Computed values

compound	symmetry	measured	theory	volume [Å³/atom]
Mg3ZnSi4N8	C2, monoclinic	-	DFT-HSE06	10.4
TiNb5Mo4Co2 intermetallic	I4mm, tetragonal	-	SevenNet-0 (machine-learned potential)	16.0
TaMnRuGa	F-43m	-	PET-OMat-S (machine-learned potential)	14.3
BiSbSi2O7	C2	-	TPSS	13.8
3R-CaGe2	R-3m	-	PET-OMAD-S (machine-learned potential)	23.4
Ba2CaWO6	Fm-3m	Ba2CaWO6 (I4/m): volume = 14.81 Å³/atom (diffraction)	DFT-HSE06	14.8
Ba8As4SeS	F-43m	-	PET-OMat-S+D3(BJ) (machine-learned potential)	44.3
magnesium zinc mercury telluride MgZn2HgTe4	I-4, tetragonal	-	DFT-PBEsol	30.8
hafnium zirconium tin sulfide HfZrSn2S8	C2/m, monoclinic	-	DFT-PBEsol	22.9
Sc6As2S	C2/m, monoclinic	-	BEEF-vdW	20.4
titanium tin selenide TiSn4Se10	C2/m, monoclinic	-	HSE06+D3	25.9
tantalum molybdenum chromium nitride Ta2MoCrN4	P-6m2, hexagonal	-	PET-OMat-S (machine-learned potential)	10.0
VCr2 intermetallic	Cmcm, orthorhombic	-	DFT-PBEsol	11.6
Ta2W3 intermetallic	Fmmm, orthorhombic	-	DFT-r2SCAN	16.6
nickel aluminum oxide NiAlO4	Pmmm, orthorhombic	-	MACE-MPA-0 (machine-learned potential)	9.2
ScSbS3	P21/m	-	r2SCAN+D3(BJ)	23.1
barium magnesium silicide BaMgSi	Pnma, orthorhombic	BaMgSi (P4/nmm): volume = 27.88 Å³/atom (diffraction)	MACE-MPA-0 (machine-learned potential)	28.1
strontium monoxide (SrO)	P63/mmc, hexagonal	SrO (Fm-3m): volume = 17.18 Å³/atom (diffraction)	PET-OMAD-S (machine-learned potential)	19.8
Sc4BiTe2S	Pmmm, orthorhombic	-	DFT-r2SCAN	24.0
PbCdSn2TeSe3	Pmmm, orthorhombic	-	DFT-PBEsol	27.0
RuPt3 intermetallic	P4/mmm, tetragonal	-	r2SCAN+SOC	14.8
erbium silver telluride ErAgTe2	P-421m, tetragonal	-	DFT-PBEsol	28.3
lithium tantalum niobium oxide Li6TaNbO8	Pm, monoclinic	-	DFT-HSE06	11.3
Ag4AlInGa2S8	C2/m, monoclinic	-	PET-OMAD-S (machine-learned potential)	20.7